We ran DFT (r2SCAN) on tetragonal YScAs (space group P4/nmm) and found that its formation energy is -1.21 eV per atom.
We ran DFT (r2SCAN) on orthorhombic TiO2 (space group Pna2_1) (+2% uniaxial strain along [010]) (remark: without LO-TO splitting) and found that its highest zone-center phonon frequency is 1008 cm⁻¹. Experimentally, unstrained TiO2 (rutile, P42/mnm) has a highest zone-centre phonon of 826 cm⁻¹ (Raman).
When B2 PdCu (space group Pm-3m) is calculated with DFT (r2SCAN), the resistivity at 300 K is 3.7 μΩ cm. Experimentally, it has a resistivity of 5.48 μΩ cm (polycrystal, 295 K, resistometry).
We ran DFT (r2SCAN) on orthorhombic InAl3P4 (space group Amm2) and found that its density is 3.051 g/cm³, its mean distance to the nearest neighbour is 2.389 Å, its lattice constant a is 3.946 Å, its lattice constant b is 7.898 Å, its lattice constant c is 11.16 Å and its mean distance from the P site to its 4 nearest neighbours is 2.419 Å.
We ran DFT (r2SCAN) on trigonal B3P2Bi (space group P3m1) (remark: without LO-TO splitting) and found that its highest zone-center phonon frequency is 796 cm⁻¹.
When rhombohedral BaAs2B2O7 (space group R32) (on the lattice of BaSb2B2O7) is calculated with DFT (r2SCAN) (remark: doubtful), the lowest optical phonon at the zone centre (negative if imaginary) is 49.61 cm⁻¹, the mean electronic relative permittivity is 3.327, the long-wavelength refractive index (mean over directions) is 1.824 and the birefringence (extraordinary less ordinary index) is -0.138.
When orthorhombic AgGe2SiP4 (space group Fmm2) is calculated with DFT (r2SCAN), the lattice constant a is 7.652 Å, the lattice constant b is 8.345 Å, the lattice constant c is 10.16 Å, the density is 4.148 g/cm³ and the mean distance to the nearest neighbour is 2.312 Å.
We ran HSE06+D3 on trigonal AlPGeS (space group P3m1) and found that its lowest optical phonon at the zone centre (negative if imaginary) is 82.50 cm⁻¹.